Computed values

With PET-OMat-S (machine-learned potential), we obtain for cesium peroxide (#71) (+3% uniaxial strain along [001]) a volume of 28 Å³ per atom. Experimentally, unstrained CsO (Immm) has a volume of 26.11 Å³/atom (diffraction). Calculations on Fe7Co (#65) with DFT-PBEsol yield a volume of 11 Å³ per atom. With SevenNet-0 (machine-learned potential), we obtain for Ba2LiGaO4 (#123) a volume of 17 Å³ per atom. With RPBE, we obtain for Na2AlBC2 (P-6m2) (at 6 GPa) a volume of 12 Å³ per atom.